Formula, Symmetry, System, Functional, Remark, Volume [Å3/atom], experimental value
monoclinic MoWSb3, "Cm, no. 8", at 4 GPa, PET-OMat-S (machine-learned potential), -, 20.8, -
trigonal Nb2TiSiC4, "P3m1, no. 156", -, HSEsol+SOC, -, 12.6, -
Sr3Sc2Cu2O5Se2, I4/mmm, -, DFT (PBEsol), -, 15.7, -
PbBiSbB2O7, R3, -, MACE-MPA-0 (machine-learned potential), -, 13.9, -
hexagonal Ti2Rh2GaAl, "P-6m2, no. 187", -, DFT (PBEsol), -, 14.3, -
orthorhombic KNa2Bi, "Pmmn, no. 59", -, PET-MAD-S 1.6 (machine-learned potential), -, 35.2, -
tetragonal Cu5S4Te, "I-4, no. 82", -, DFT (PBEsol), -, 18.1, -
CsKSb3, Fmmm, -, PET-MAD-S 1.6 (machine-learned potential), -, 44.6, -
orthorhombic Sr4SeTe3, "Cmmm, no. 65", -1.2% [100] uniaxial strain, hybrid DFT (HSE06), -, 35.6, -
trigonal NbTiMoS6, "P3m1, no. 156", +1% equibiaxial strain in (0001), GFN1-xTB (tight binding), doubtful: it relaxed to a cell whose proportions differ from the given one's by over 8%, 17.0, -
tetragonal W7Ni, "I4/mmm, no. 139", -, EAM (force field), -, 15.5, -
monoclinic AlVNb2O8, "Cm, no. 8", ↑↓↑↓ spin stacking of (010) planes, DFT (PBEsol), -, 12.1, -
SrGaTaO5, C2/c, -0.75% uniaxial strain along [010], hybrid DFT (HSE06), -, 13.7, -
tetragonal Mg4TaAg5, "P4/mmm, no. 123", -, TM, doubtful: it relaxed to a cell whose proportions differ from the given one's by over 8%, 17.5, -
triclinic RbAuS2O8, "P-1, no. 2", -, MACE-MPA-0 (machine-learned potential), -, 16.5, volume 14.54 Å³/atom (diffraction)
rhombohedral Ti3Mo2C2N3, "R3m, no. 160", at 5 GPa, hybrid DFT (HSE06), -, 9.5, -
titanium aluminium carbide 312 MAX phase, -, -1% equibiaxial strain in (11-20), TM, -, 12.4, -
ZnY2Pd3, P4/mmm, +2% biaxial strain in the (001) plane, SG4, -, 18.8, -
rhombohedral PtAgF6, "R-3, no. 148", initial symmetry P-1, DFT (r2SCAN), -, 13.6, -
ZrCoNiZn, F222, +1.5% biaxial strain in the (110) plane, DFT (r2SCAN), -, 13.8, -
monoclinic HfCr3C2N2, "C2/m, no. 12", -, DFT (r2SCAN), -, 9.3, -
rhombohedral Pb5STe4, "R-3m, no. 166", -, MS2, -, 32.0, -
trigonal Cd4OTe3, "P3m1, no. 156", -, DFT (r2SCAN), -, 30.2, -
trigonal MgCd2Zn3S6, "P3m1, no. 156", ordered P3m1 structure with 21% unlike-atom pairs, DFT (r2SCAN), -, 21.9, -